Calculated properties

* Pb4ZnS5 (I4), fixed Pb4CdS5 cell: B1WC calculated band gap Eg 1.90 eV
* In3AlAs2Sb2 (P3m1): PBEsol0 calculated band gap Eg 0.44 eV
* In5Ga3Te4Se4 (P3m1), -1.5% (0001) biaxial strain, out-of-plane dimension fixed: HSE06+D3 calculated band gap Eg 0.90 eV
* AgSe2Br6 (P-1), under 1 GPa pressure: rMS-RPBEl calculated band gap Eg 0.00 eV
* Y2LuScS6 (C2/m): AK13 calculated band gap Eg 1.48 eV
* Ba2Pb4HfO8 (I4/mmm), at 6 GPa: N12-SX calculated band gap Eg 1.83 eV
* C10H11NTe (P-1): DD-RSH-CAM calculated band gap Eg 5.10 eV
* C4H8N2O2Se (P-1), +1% biaxial strain parallel to (010): r²SCAN+D3(BJ) calculated band gap Eg 2.57 eV
* BaCuTeF (P4/nmm): PBEsol calculated band gap Eg 0.86 eV [expt.: band gap = 2.3 eV (298 K, bulk sample)]
* Cu7Sn3 (C2/m), +1.5% uniaxial deformation along [001]: vdW-DF2 calculated band gap Eg 0.00 eV
* C12H4F4Cl2Se2 (P-1), -0.5% uniaxial strain along [010]: HSE06+D3 calculated band gap Eg 2.62 eV
* AuCl3 (auric chloride) (P2_1/c): HSE06+D3 calculated band gap Eg 2.60 eV
* C22H15F2O6P (P1): HSE06+D3(BJ) calculated band gap Eg 4.60 eV
* dolomite (CaMgC2O6), -0.8% uniaxial deformation along [11-20]: GW (G0W0 from r²SCAN) calculated band gap Eg 8.68 eV
* Ti4RuZn (P4/mmm): optPBE-vdW calculated band gap Eg 0.00 eV
* Hf6NO (P-3), +2% biaxial strain in the (0001) plane, other dimensions held: HSE06 calculated band gap Eg 0.00 eV
* ZnS (P3m1): optPBE-vdW calculated band gap Eg 1.97 eV [expt.: ZnS (β, F-43m): band gap = 3.6 eV (0 K)]
* NbHfPt2Se8 (C2/m): HSE06 calculated band gap Eg 0.00 eV
* ScBi3Ti2O9 (C2/m): r2SCAN (remark: doubtful: the gap is so narrow that the bands may be crossed or inverted) calculated band gap Eg 0.14 eV
* CrNiCo4Al2 (R-3m): PBEsol calculated band gap Eg 0.00 eV
* PdAgCuO4 (Imma), +0.5% biaxial strain parallel to (001): PBEsol calculated band gap Eg 0.00 eV
* V (vanadium metal) (Im-3m), -2% biaxial strain parallel to (111): HSE06 calculated band gap Eg 0.00 eV [expt.: unstrained V (Im-3m): band gap = 0 eV (a metal, no gap)]
* PtSiS (Pca21): M06-HF calculated band gap Eg 5.89 eV
* K2In2S3Te (C2): AM05 calculated band gap Eg 1.87 eV